| Crystal | Symmetry | Method | Bulk modulus B0 [GPa] | experiment |
|---|---|---|---|---|
| tetragonal Sc3SbAs | No. 129 | DFT-PBEsol | 79 | - |
| Fe7Ni16B6 | F-43m | DFT-r2SCAN | 220 | - |
| rhombohedral Cd2Co11Zr3B2 | No. 166 | DFT-r2SCAN | 166 | - |
| orthorhombic Ni2BaB2 | No. 63 | DFT-PBEsol | 89 | - |
| Li4BiInO6 | P2/c | DFT-r2SCAN | 97 | - |
| hexagonal Ta2GeC | No. 194 | DFT-r2SCAN | 225 | - |
| L12 InPt3 | No. 221 | DFT-r2SCAN | 220 | - |
| Ag2CuAl2V3O12 | C2/c | r2SCAN+rVV10 | 122 | - |
| Na6SrBr8 | Fm-3m | r2SCAN+rVV10 | 20 | - |
| monoclinic ordered Na0.75Li0.25PO3 | No. 5 | DFT-r2SCAN | 47 | - |
| trigonal Ti4Li2N5 | No. 164 | DFT-r2SCAN | 84 | - |
| tetragonal RhCaO3 | No. 87 | DFT-r2SCAN | 154 | - |
| rhombohedral Sn4LiSe8 | No. 160 | DFT-r2SCAN | 28 | - |
| Cs2La4Y2Ge5Se7 | P1 | DFT-r2SCAN | 34 | - |
| tetragonal VNiAgO4 | No. 91 | r2SCAN+rVV10 | 158 | - |
| monoclinic MoLa15O16Se3S8Cl | No. 6 | DFT-r2SCAN | 76 | - |
| rhombohedral Co3FeSi4 | No. 146 | DFT-r2SCAN | 222 | - |
| VF4 | C2/c | r2SCAN+U+rVV10 | 20 | - |
| BaPd | Cmcm | DFT-PBEsol | 36 | - |
| tetragonal Zn13K2Te14 | No. 115 | r2SCAN+rVV10 | 46 | - |
| wolframite-type MoMgO4 | - | r2SCAN+rVV10 | 148 | - |
| orthorhombic BeGeAs2 | No. 33 | DFT-r2SCAN | 76 | - |
| CsGaTe2 | C2/c | DFT-r2SCAN | 11 | - |
| monoclinic Ir3Si5 | No. 14 | DFT-r2SCAN | 203 | - |
| cubic BiPtMg | No. 216 | r2SCAN+rVV10 | 96 | - |
| CaTe | P63/mmc | DFT-r2SCAN | 40 | CaTe (Fm-3m): bulk modulus = 42 GPa (powder) |
| orthorhombic Cu3PtBa4 | No. 38 | DFT-r2SCAN | 20 | - |
| orthorhombic CrTa11Ge24 | No. 21 | DFT-PBEsol | 161 | - |
| hexagonal Hf4AlN3 | No. 194 | DFT-r2SCAN | 205 | - |
| orthorhombic ScZnCsS3 | No. 63 | r2SCAN+rVV10 | 38 | - |
| hexagonal Ni13Dy3B2 | No. 191 | DFT-r2SCAN | 172 | - |
| monoclinic Cs2SiSe3 | No. 12 | DFT-PBEsol | 13 | - |